Q: What does r²SCAN give for AgBi2O4 (space group P4/ncc)?
A: The mean atomic volume is 17 Å^3/atom.

Task: estimate the r²SCAN result for double perovskite Sr2NdTaO6.
Answer: mean atomic volume 15 Å^3/atom
Experimentally, it has a volume of 14.67 Å³/atom (diffraction).

Task: estimate the r²SCAN result for Sr5V3O13 (space group P-6).
Answer: mean atomic volume 16 Å^3/atom

Task: estimate the r²SCAN+rVV10 result for AgBSe2 (space group I-42d).
Answer: mean atomic volume 19 Å^3/atom

Task: estimate the r²SCAN+U result for Sr4MnTiO8 (space group Cmmm).
Answer: mean atomic volume 13 Å^3/atom

Q: What does HSEsol give for Na3NbO4 (space group P2/c)?
A: The mean atomic volume is 12 Å^3/atom.
In experiments on Na3NbO4 (C2/m), the volume is 12.16 Å³/atom (20 K, diffraction).

Q: What does r²SCAN+rVV10 give for RbPa3O8 (space group P-3m1)?
A: The mean atomic volume is 15 Å^3/atom.

Task: estimate the r²SCAN result for Zr5Ge4 (space group Cmce).
Answer: mean atomic volume 20 Å^3/atom

Q: What does HSE give for Mg2VO3 (space group Immm)?
A: The mean atomic volume is 10 Å^3/atom.

Task: estimate the r²SCAN+rVV10 result for PbF3 (space group Cmme).
Answer: mean atomic volume 14 Å^3/atom

Q: What does r²SCAN give for ZnHfN2 (space group R-3m)?
A: The mean atomic volume is 14 Å^3/atom.

Task: estimate the r²SCAN result for KSc2Ta3N6 (space group P-6m2).
Answer: mean atomic volume 12 Å^3/atom

Task: estimate the HSEsol result for CsAuTe (space group Pmma).
Answer: mean atomic volume 39 Å^3/atom
In experiments on CsAuTe (Pmma), the volume is 39.55 Å³/atom (diffraction).

Q: What does r²SCAN+U give for Ba2NiPtO6 (space group Pmn2_1)?
A: The mean atomic volume is 14 Å^3/atom.

Q: What does HSE give for TiGeO4 (space group Cmcm)?
A: The mean atomic volume is 12 Å^3/atom.

Q: What does r²SCAN give for MgHfB3 (space group R-3m)?
A: The mean atomic volume is 11 Å^3/atom.